{"compound": "K1 N2 P1", "space_group": "No. 122", "method": "r2SCAN", "bulk modulus B0 [GPa]": 151}
{"compound": "Ti3ZnC2 MAX phase", "method": "PBEsol", "bulk modulus B0 [GPa]": 156}
{"compound": "Mo1 N2 Zn1", "space_group": "No. 186", "method": "r2SCAN", "bulk modulus B0 [GPa]": 256}
{"compound": "Ti5CuSb2", "space_group": "I4/mcm", "method": "r2SCAN", "bulk modulus B0 [GPa]": 122}
{"compound": "Ca1 Mn1 Se2", "space_group": "No. 166", "method": "r2SCAN+rVV10", "bulk modulus B0 [GPa]": 63}
{"compound": "Ta4AlC3", "space_group": "P63/mmc", "method": "r2SCAN", "bulk modulus B0 [GPa]": 248, "experimental value": "bulk modulus = 261 GPa (powder, anvil cell compression)"}
{"compound": "marokite-type trimanganese tetraoxide", "method": "r2SCAN", "bulk modulus B0 [GPa]": 162, "experimental value": "bulk modulus = 166.6 GPa (high-pressure marokite type, powder, isothermal, zero-pressure value from 10-39 GPa data, derivative assumed 4, static compression)"}
{"compound": "Cl1 F8 O1 P1", "space_group": "No. 33", "method": "r2SCAN+rVV10", "bulk modulus B0 [GPa]": 18}
{"compound": "Ge3 Hf5", "space_group": "No. 193", "method": "r2SCAN", "bulk modulus B0 [GPa]": 141}
{"compound": "NiGeO2", "space_group": "P21", "method": "r2SCAN+U", "bulk modulus B0 [GPa]": 61}
{"compound": "orthorhombic TiNiSi", "space_group": "Pnma", "method": "r2SCAN", "bulk modulus B0 [GPa]": 187}
{"compound": "Ag1 Al1 Cs2 F6", "space_group": "No. 225", "method": "r2SCAN", "bulk modulus B0 [GPa]": 53}